1. matlockite (PbFCl) [P4/nmm, no. 129]: hybrid DFT (HSE06) calculated band gap 4.5 eV; vs experiment: band gap = 5.2 eV (single crystal, reflection spectroscopy)
2. Mo1 Se4 W1, two-dimensional crystal: DFT (r2SCAN) (remark: doubtful: the gap is so narrow that the bands may be crossed or inverted) calculated smallest direct gap 0.083 eV